Computed values

At the PBE+D3(BJ) level, HgSO4 (F-43m) shows an electron effective mass of 0.41 mₑ.
At the GLLB-SC level, vacancy-ordered double perovskite Rb2SeBr6 (Fm-3m) shows a computed min. direct gap of 3.489 eV.
At the revPBE+D3(BJ) level, Mg3ZnO4 (P4/mmm) (uniaxially strained by -3% along [001]) shows an E_strain of 8.988 meV atom⁻¹ and a uniaxial stress (+ tensile, − compressive) of -10.38 GPa.
According to PET-OMat-S (machine-learned potential), CdHgTe2 (R3m) has a bulk elastic modulus of 33 GPa.
At the SevenNet-0 (machine-learned potential) level, TiPdZn2 (P4/mmm) (remark: doubtful: it relaxed to a cell whose proportions differ from the given one's by over 8%) shows an elastic stiffness coefficient c44 of 45.18 GPa, a polycrystalline Poisson's ratio ν (Hill average) of 0.403, a polycrystalline longitudinal elastic wave velocity vl of 4.741 km s⁻¹, a polycrystalline shear wave velocity of 1.909 km s⁻¹ and a Debye temperature derived from elastic moduli of 260.0 K.
At the rev-vdW-DF2 level, GeSnS2 (P4mm) shows a lowest optical phonon frequency at Γ (imaginary shown as negative) of -66.47 cm^-1.
According to MACE-MPA-0 (machine-learned potential), SnSi5 (Imm2) (at 1.5 GPa) (remark: without LO-TO splitting) has a maximum zone-center phonon frequency (no LO-TO splitting) of 436 cm^-1.
According to DFT-LDA, ZnSiO3 (R32) (remark: doubtful: it includes the strain energy of another functional's geometry) has a ΔHf of -2.49 eV per atom. Experimentally, ZnSiO3 (phase not stated) has a formation enthalpy of -1262 kJ/mol.
According to vdW-DF-C09, Rh has an elastic stiffness coefficient c44 of 207.9 GPa, a polycrystalline Poisson's ratio ν (Hill average) of 0.257, a polycrystalline longitudinal elastic wave velocity vl of 6.431 km s⁻¹, a polycrystalline shear wave velocity of 3.677 km s⁻¹ and a Debye temperature derived from elastic moduli of 509.2 K. When it is measured, the C44 is 184 GPa (fcc, 300 K), the Poisson's ratio is 0.26 (fcc), the longitudinal speed of sound is 6190 m/s, or 6.19 km/s, the transverse speed of sound is 3470 m/s and the Debye temperature is 478 K (from the low-temperature heat capacity, on a sample of 99.98% purity).
According to MACE-MPA-0 (machine-learned potential), Hg2SSe (R-3m) has a volume per atom of 23.3 Å^3/atom.
At the r2SCAN meta-GGA level, WMo (Ama2) (+1.6% biaxial strain in the (010) plane) shows a volume per atom of 16.4 Å^3/atom.
At the GFN1-xTB (tight binding) level, anatase TiO2 (I41/amd) (-0.75% uniaxial strain along [001]) shows a lowest optical phonon frequency at Γ (imaginary shown as negative) of -61.09 cm^-1.
At the GGA-PBE level, Na2NiTiO4 (P2/m) (+1.5% biaxial strain in the (100) plane) shows a net spin moment of 0.25 μB per atom.
At the TPSS level, Li2Bi (Fd-3m) (remark: doubtful: it includes the strain energy of another functional's geometry) shows a ΔHf of -0.22 eV per atom.
According to GGA-PBE, HfPtS4 (P2/m) has an electron effective mass of 0.44 mₑ.
At the GGA-PBEsol level, CdAl2O4 (R3m) (remark: doubtful) shows a hole effective mass (harmonic mean over directions) of 3.550 mₑ.
According to rVV10, Mg4ZrN4 (P-43m) (+1.5% biaxial strain in the (001) plane) has a computed min. direct gap of 2.612 eV.
At the PET-MAD-S 1.6+D3(BJ) (machine-learned potential) level, Sc3InN4 (Cmmm) shows a volume per atom of 11.5 Å^3/atom.
At the PBE0 level, Ga3PAs2 (P3m1) shows a computed min. direct gap of 2.083 eV.
According to DFT-LDA, rocksalt RbCl has a hole effective mass (harmonic mean over directions) of 1.369 mₑ.
At the GGA-PBE level, SnGe4Te5 (Cm) (biaxially strained by +2.4% in the (001) plane) shows an electron effective mass of 0.18 mₑ.
At the GGA-PBEsol level, SnSi5C4Ge2 (R3) shows a volume per atom of 14.3 Å^3/atom.
According to GFN1-xTB (tight binding), WMo3S8 (Pmm2) (remark: doubtful: it relaxed to a cell whose proportions differ from the given one's by over 8%) has a bulk elastic modulus of 56 GPa.
At the r2SCAN meta-GGA level, ThCr2Si2-type BaRh2As2 (uniaxially strained by +1% along [100]) shows a lattice parameter c of 12.98 Å, a crystal density of 7.621 g/cm³, an average nearest-neighbor distance ⟨dNN⟩ of 2.642 Å, a minimum first-shell coordination distance d_min of As of 2.443 Å, a distance from As to its farthest first-shell neighbor of 2.456 Å and a mean transverse strain ε_trans of -0.318 %. In experiments on unstrained BaRh2As2 (tetragonal ThCr2Si2 type, I4/mmm), a = 4.056, c = 12.797 Å (293 K, single crystal X-ray diffraction).
At the optB88-vdW level, BaAuInAs2 (P3m1) (uniaxially strained by +3% along [0001]) shows a volume per atom of 29.6 Å^3/atom.
According to GGA-PBE, Mg2Ge3O8 (P63mc) has a ΔHf of -1.99 eV per atom.
At the PET-OMAD-S (machine-learned potential) level, TaNb3Bi4 (Pmm2) shows a bulk elastic modulus of 114 GPa.
According to GGA-PBE, AlLuO3 (P3m1) (on the lattice of ScLuO3) has a lowest optical phonon frequency at Γ (imaginary shown as negative) of 124.2 cm^-1 and an average high-frequency dielectric constant of 4.238.
According to GGA-PBEsol, AlGa3O6 (Cm) (biaxially strained by +2% in the (010) plane) has an electron effective mass of 0.26 mₑ.
At the GGA-PBEsol level, Rb2PtC2 (P-3m1) shows a volume per atom of 25.7 Å^3/atom. In experiments on it, the volume is 26.08 Å³/atom (diffraction).
According to LDA+SOC, cubic GeTe (Fm-3m) has a volume per atom of 25.4 Å^3/atom. As measured, it has a volume of 27.16 Å³/atom (diffraction).
According to GGA-PBEsol, YAlS3 (R-3c) has a ΔHf of -1.49 eV per atom.